| Crystal | measured | Functional | Atomic volume [Å³/atom] |
|---|---|---|---|
| alpha-Mo3Gd2O12 | volume = 13.74 Å³/atom (300 K, diffraction) | r2SCAN+U | 13.8 |